Calculated properties

- cubic SeTe (No. 216): PBEsol density of states within about 0.2 eV of the Fermi energy 0.956 states/eV per atom, average Fermi velocity 4.735 10⁵ m/s, relative total energy (C2 phase taken as zero) 509.5 meV per atom
- trigonal PtSeTe (No. 156), uniaxial strain ε = +2.4% along [11-20]: PBEsol avg. transverse strain εT -0.905 %
- ClGe4H4N, nanosheet: r2SCAN calculated Eg (direct) 1.575 eV
- orthorhombic HfO8Zr3 (No. 38), +1.5% (001) biaxial strain, out-of-plane dimension fixed: PBEsol calculated Eg (direct) 3.917 eV
- HfS6TiZr, nanosheet: PBEsol reciprocal of the direction-averaged inverse hole effective mass 0.213 mₑ
- Sc2MnFeO6 (R3): RPBE density of states within about 0.2 eV of the Fermi energy 0.368 states/eV per atom, spin polarisation near the Fermi level -100 %, largest on-site spin moment 3.691 μ_B
- trigonal HfTe6TiV (No. 156), at the lattice parameters of HfZrVTe6: LDA net magnetization 0.12 μB per atom
- orthorhombic Nb2O8TiW (No. 47): PBEsol mean atomic volume 11.2 Å³/atom
- orthorhombic CdOSeZn (No. 24): HSE06 (remark: doubtful: the step to a band edge, which was taken from another method's bands, may not hold here) calculated E_gap 1.07 eV
- rhombohedral GaMnOsPt (No. 160), uniaxial strain ε = +4.5% along [0001]: PBE avg. transverse strain εT -1.142 %
- monoclinic sodium hexafluoroscandate (No. 14): HSE06 calculated E_gap 9.35 eV
- cubic Al4As3Sb (No. 215): r2SCAN C44 52.66 GPa
- TiN (P63/mmc), on the lattice of MoN: PBEsol net magnetization 0.11 μB per atom
- orthorhombic Si4Ti2VZr (No. 25): PBEsol mean atomic volume 15.0 Å³/atom
- monoclinic GeSi3Ti3Zr (No. 6), (001) plane strained biaxially by +1.2%: r2SCAN mean atomic volume 16.1 Å³/atom
- B2 RuTi, (110) plane strained biaxially by +1.6%: SevenNet-l3i5 (machine-learned potential) (remark: without LO-TO splitting) highest-frequency Γ mode without LO–TO splitting 163 1/cm
- HfS2Se2Sn, nanosheet: HSE06 (remark: doubtful: the step to a band edge, which was taken from another method's bands, may not hold here) electron affinity (EA) 6.05 eV
- monoclinic GeNbSi3Ti3 (No. 6), uniaxial strain ε = +1% along [100]: PBEsol cell parameter a 4.451 Å, b-axis length 3.575 Å, unit cell dimension c 7.511 Å, mass per unit volume 5.468 g/cm3, mean nearest-neighbour distance 2.571 Å, minimum first-shell coordination distance d_min of Ti 2.514 Å
- orthorhombic Al2NP (No. 31): PBE+D3(BJ) E_form -0.81 eV/atom
- tetragonal O6PbSrTi2 (No. 123), +2.25% (001) biaxial strain, out-of-plane dimension fixed: PBE (remark: doubtful) reciprocal of the direction-averaged inverse hole effective mass 1.725 mₑ
- trigonal Mo2ReS8W (No. 156), +1% (0001) biaxial strain, out-of-plane dimension fixed: PBE density of states within about 0.4 eV of the Fermi energy 0.259 states/eV per atom, spin polarisation near the Fermi level 17.99 %, largest on-site spin moment 0.386 μ_B
- cubic InK2Tl (No. 216): PBE+D3(BJ) lowest Γ-point phonon frequency excluding acoustic modes (imaginary reported as negative) 72.34 1/cm
- Br3I5Mg4, nanosheet, +4.5% equibiaxial in-plane strain: PBE elastic strain energy 20.43 meV per atom, mean in-plane 2D stress (positive = tensile) 1.415 N/m
- GaAlSeO6 (P-421m): PET-MAD-S 1.6 (machine-learned potential) VRH shear modulus G 134.9 GPa, Young's modulus (Voigt–Reuss–Hill average) 336.0 GPa, C11 311.7 GPa, C12 160.3 GPa, C13 141.9 GPa, C33 500.4 GPa
- Cd2WMoO8 (P2), -1.2% uniaxial strain along [001]: MACE-MPA-0 (machine-learned potential) elastic strain energy 0.801 meV per atom, uniaxial stress σ (positive in tension) -1.569 GPa
- orthorhombic Ru3Si3Ta2V (No. 38), at the lattice parameters of Zr2VRu3Si3: optB88-vdW calculated E_gap 0.00 eV
- hcp palladium, (10-10) plane strained biaxially by +2%: PBEsol density of states within about 0.2 eV of the Fermi energy 2.194 states/eV per atom, average Fermi velocity 2.663 10⁵ m/s, elastic strain energy 7.387 meV per atom, mean in-plane normal stress in the tension-positive convention 4.565 GPa
- BaFe2TiO6 (R3): LDA calculated E_gap 0.53 eV
- monoclinic CoFe2Ni (No. 10), uniaxial strain ε = -1% along [010]: LDA density of states within about 0.2 eV of the Fermi energy 0.958 states/eV per atom, average Fermi velocity 2.792 10⁵ m/s, spin polarisation near the Fermi level -67.66 %, largest on-site spin moment 2.687 μ_B
- tetragonal Ge2LaMn2 (No. 139), ferromagnetic configuration: PBEsol density of states within about 0.4 eV of the Fermi energy 0.683 states/eV per atom, spin polarisation near the Fermi level -22.86 %, largest on-site spin moment 1.956 μ_B; vs measured: Ge2LaMn2 (I4/mmm): ordered moment = 3 μB (for Mn, 2 K, neutron diffraction)
- CuC6 (P6/mmm), on the lattice of AuC6: r2SCAN+SOC (remark: doubtful: it relaxed to a cell whose proportions differ from the given one's by over 8%) calculated E_gap 0.00 eV
- monoclinic Ni3PtSi2Sn2 (No. 6): SevenNet-l3i5 (machine-learned potential) VRH shear modulus G 31.78 GPa, Young's modulus (Voigt–Reuss–Hill average) 88.26 GPa